TiSb2 (I4/mcm): theory against experiment

Bulk modulus
- measured: 91 GPa (CuAl2-type, resonant ultrasound spectroscopy)
- calculated, r2SCAN+D4: 97 GPa
- calculated, r2SCAN+rVV10: 98 GPa
- calculated, r2SCAN: 94 GPa
- calculated, PBE: 89 GPa

Melting point
- measured: 1010 °C, or 1283 K (incongruent, peritectic, thermal analysis)
- calculated, PET-MAD, by thermodynamic integration, by a universal potential: 1285 K